First-principles data

With HSE06 hybrid DFT, we obtain for the lead zirconium titanium oxide Pb2ZrTiO6 [P4/mmm] a strong-absorption onset (α = 10 μm⁻¹) of 4.172 eV, a reflectivity at 589 nm of 19.15 %, a refractive index at 589 nm of 2.556, an extinction coefficient κ (λ = 589 nm) of 0.000, a refractive index at 193 nm of 2.338 and an extinction coefficient κ (λ = 193 nm) of 1.744. Measurements on PbZr0.5Ti0.5O3 (alloy, P4mm) find a refractive index of 2.54 (film, ellipsometry at 633 nm).